Formula, Symmetry, Case, Functional, Remark, Result, measured
In₃Ga₂P₅ (indium gallium phosphide), I4̄m2, -, HSE03, -, theoretical smallest direct gap 1.376 eV, -
Ca₂MgCr₂O₇ (calcium magnesium chromium oxide), Cmc2₁, -, DFT (r2SCAN), -, magnetic moment 0.33 μB per atom, -
SnGe2SiO8, Cmmm, -1% uniaxial strain along [100], HSE06@PBE, -, theoretical band gap 3.73 eV, -
LiAgCSe₃, Cc, -, PBE+D3(BJ), -, theoretical band gap 0.78 eV, -
Bi₂FeAlO₆ (bismuth iron aluminum oxide), R3, -, DFT-PBEsol, without LO-TO splitting, highest zone-center phonon 672 cm⁻¹, -
GeSi₃O₈, C2/m, -, DFT-PBEsol, -, volume 8.3 Å³ per atom, -
niobium diselenide (NbSe₂), -, nanosheet, DFT-PBEsol, without LO-TO splitting, highest zone-center phonon 292 cm⁻¹, -
Cd₂Sn₂AsP₃, Pc, -, PET-OMAD-S (machine-learned potential), -, formation energy -0.06 eV per atom, -
Bi₃As₃Te₄Se₂, P3m1, -, hybrid DFT (HSE06), "doubtful: the step to a band edge, which was taken from another method's bands, may not hold here", theoretical band gap 0.30 eV, -
TiSiO4, P2, +3% biaxial strain in the (010) plane, rigid-ion Morse (force field), -, "energy relative to the unstrained cell 6.245 meV/atom; mean in-plane stress, positive in tension 2.434 GPa", -
SnCO₄, Cc, -, SevenNet-l3i5 (machine-learned potential), -, lowest optical phonon at the zone centre (negative if imaginary) 42.75 cm⁻¹, -
NiAs-type molybdenum mononitride, -, -, DFT (r2SCAN), -, volume 10.1 Å³ per atom, MoN (P63mc): volume 10.01 Å³/atom (diffraction)
B₄N₃Sb, Pmm2, -, DFT (LDA), -, formation energy 0.04 eV per atom, -
SnPtCo₂O₄ (tin platinum cobalt oxide), C2/m, (001) in-plane biaxial strain of +1.6%, DFT-PBEsol, -, longest distance from Co to its first shell of neighbours 1.930 Å; strain normal to the (001) plane -1.437 %, -
RuC₂ (ruthenium carbide), Pmmn, -, MS2, -, density of states within about 0.4 eV of the Fermi level 0.592 states/eV per atom, -
AlBN₂, P6̄m2, -, r2SCAN+D3(BJ), -, theoretical smallest direct gap 3.570 eV, -
Mo₄S₅Se₃, P3m1, (0001) in-plane biaxial strain of -2.4%, GFN1-xTB (tight binding), doubtful: it relaxed to a cell whose proportions differ from the given one's by over 8%, electron effective mass 1.43 electron masses, -
NiCuAl2, P4/mmm, +1.5% biaxial strain in the (001) plane, DFT-PBE, -, volume 12.8 Å³ per atom, -
MgZnSn2O6, Cm, -, rigid-ion Morse (force field), -, shear modulus (Hill average) 36.57 GPa; Young's modulus (Hill average) 96.76 GPa; Poisson's ratio (Hill average) 0.323; longitudinal speed of sound in a polycrystal 4.887 km/s; transverse speed of sound in a polycrystal 2.499 km/s; elastic Debye temperature 364.1 K, -
CuSbPCl, P3m1, -, PBE+D3(BJ), -, lowest optical phonon at the zone centre (negative if imaginary) 40.21 cm⁻¹, -
MgZnO₂ (magnesium zinc oxide), Pmc2₁, uniaxial strain ε = -0.8% along [100], rigid-ion Morse (force field), -, "energy relative to the unstrained cell 0.223 meV/atom; uniaxial stress, positive in tension -0.753 GPa", -
InScN2, P4/mmm, -, WC, -, lowest optical phonon at the zone centre (negative if imaginary) 150.1 cm⁻¹, -
Co4HfZrSi4, C2/m, -1% biaxial strain in the (010) plane, DFT-PBEsol, -, "density of states within about 0.2 eV of the Fermi level 0.521 states/eV per atom; energy relative to the unstrained cell 3.117 meV/atom; mean in-plane stress, positive in tension -3.827 GPa", -
Li2SrNb2O7, I4/mmm, +2% biaxial strain in the (001) plane, DFT-PBEsol, -, "energy relative to the unstrained cell 9.460 meV/atom; mean in-plane stress, positive in tension 6.446 GPa", -